Simulation summary

According to mBJ, defect chalcopyrite manganese gallium sulfide has a highest spin magnetic moment among all atomic sites of 4.308 Bohr magnetons.
According to TASK, F6 Mn1 Ni1 (R3̄) has a highest spin magnetic moment among all atomic sites of 3.077 Bohr magnetons.
At the r2SCAN+rVV10 level, Cu2 Mn1 Se4 Si1 (I4̄2m) (biaxially strained by -0.8% in the (001) plane) shows a highest spin magnetic moment among all atomic sites of 4.389 Bohr magnetons, a strain energy per atom of 0.707 meV/atom and a mean in-plane normal stress in the tension-positive convention of -0.659 GPa.
At the revTPSS level, elpasolite cesium sodium iron chloride shows a highest spin magnetic moment among all atomic sites of 3.919 Bohr magnetons. Measurements on it find an ordered moment of 3.4 μB (for Fe, 1.5 K, neutron powder diffraction).
According to HISS, CaNi4O8 (R-3m) (-1.5% uniaxial strain along [0001]) has a highest spin magnetic moment among all atomic sites of 1.749 Bohr magnetons, a strain energy per atom of 1.202 meV/atom and a σ_uniaxial (tensile > 0) of -2.179 GPa.
At the r2SCAN level, Rb2NiBr5 (I4mm) (on the lattice of Cs2NiBr5) shows a highest spin magnetic moment among all atomic sites of 0.913 Bohr magnetons.
According to HSE06, K1 S2 Tb1 (R3̄m) has a highest spin magnetic moment among all atomic sites of 5.899 Bohr magnetons.
According to HISS, Cl3 Cu1 (C2/m) (under uniaxial strain of -3.6% in the [001] direction, other dimensions fixed) has a highest spin magnetic moment among all atomic sites of 0.826 Bohr magnetons.
According to HSE06, Er2O2S (P-3m1) has a highest spin magnetic moment among all atomic sites of 2.970 Bohr magnetons.
According to HSE06, La1 O9 Ru3 Sr2 (P3̄m1) has a highest spin magnetic moment among all atomic sites of 1.177 Bohr magnetons.
At the mTASK level, copper trifluoride (CuF₃) (C2/m) (biaxially strained by -2.4% in the (001) plane) shows a highest spin magnetic moment among all atomic sites of 1.123 Bohr magnetons.
At the rVV10 level, Ga1 Mo1 O3 (P2₁/m) (remark: not the ground state) shows a highest spin magnetic moment among all atomic sites of 2.527 Bohr magnetons.